Simulation summary

Q: What does rev-vdW-DF2 give for h-BN (at a pressure of 6 GPa)?
A: The unit-cell parameter a is 2.497 Å, the unit cell dimension c is 5.942 Å, the ρ is 2.569 g/cm^3, the mean nearest-neighbor separation is 1.442 Å, the shortest N–neighbor distance in the first coordination shell is 1.442 Å and the d_max from N to its first coordination shell is 1.442 Å.
As measured, BN (P63/mmc) at ambient pressure has a = 2.504, c = 6.66 Å. As measured, BN (hexagonal, P63/mmc) at ambient pressure has a density of 2.29 g/cm³ (specific gravity, displacement).

Task: estimate the PBE+D3(BJ) result for trigonal ordered W0.5Mo0.5S1.5Te0.5 [P3m1] (+1.5% biaxial strain parallel to (0001)).
Answer: unit-cell parameter a 3.280 Å, unit cell dimension c 12.36 Å, ρ 7.257 g/cm^3, mean nearest-neighbor separation 2.471 Å, shortest S–neighbor distance in the first coordination shell 2.415 Å and d_max from S to its first coordination shell 2.431 Å

Q: What does PBEsol give for monoclinic ordered Ge0.25Si0.75O2 [C2] (uniaxially strained by -1.2% along [010])?
A: The unit-cell parameter a is 7.124 Å, the lattice parameter b is 7.025 Å, the unit cell dimension c is 7.006 Å, the ρ is 2.699 g/cm^3, the mean nearest-neighbor separation is 1.634 Å and the shortest O–neighbor distance in the first coordination shell is 1.619 Å.

Task: estimate the r2SCAN result for tetragonal ordered Sn0.5Si0.5O2 [I41md] (-2.4% biaxial strain parallel to (001)).
Answer: unit-cell parameter a 6.218 Å, unit cell dimension c 5.983 Å, ρ 6.052 g/cm^3, mean nearest-neighbor separation 1.801 Å, shortest Sn–neighbor distance in the first coordination shell 1.955 Å and d_max from Sn to its first coordination shell 2.053 Å

Task: estimate the r2SCAN result for rhombohedral CuNb [R-3m].
Answer: unit-cell parameter a 2.737 Å, unit cell dimension c 14.05 Å, ρ 8.548 g/cm^3 and mean nearest-neighbor separation 2.737 Å

Task: estimate the PBEsol result for orthorhombic ordered Ga0.75Al0.25N [Amm2].
Answer: unit-cell parameter a 3.160 Å, lattice parameter b 6.319 Å, unit cell dimension c 8.927 Å, ρ 5.444 g/cm^3 and mean nearest-neighbor separation 1.918 Å

Task: estimate the r2SCAN result for trigonal ordered Ge0.875Si0.125 [P3m1].
Answer: unit-cell parameter a 3.981 Å, unit cell dimension c 13.07 Å, ρ 4.965 g/cm^3 and mean nearest-neighbor separation 2.436 Å

Task: estimate the PBEsol result for L10 FeNi [P4/mmm] (-3% biaxial strain parallel to (001)).
Answer: unit-cell parameter a 2.392 Å, unit cell dimension c 3.636 Å, ρ 9.139 g/cm^3, mean nearest-neighbor separation 2.392 Å, shortest Ni–neighbor distance in the first coordination shell 2.392 Å and d_max from Ni to its first coordination shell 2.483 Å
In experiments on unstrained FeNi (tetrataenite, P4/mmm), the density is 8.275 g/cm³ (calculated from cell). In experiments on unstrained FeNi (tetrataenite, tetraauricupride type, P4/mmm), a = 2.533, c = 3.582 Å (primitive tetragonal cell, Z=1).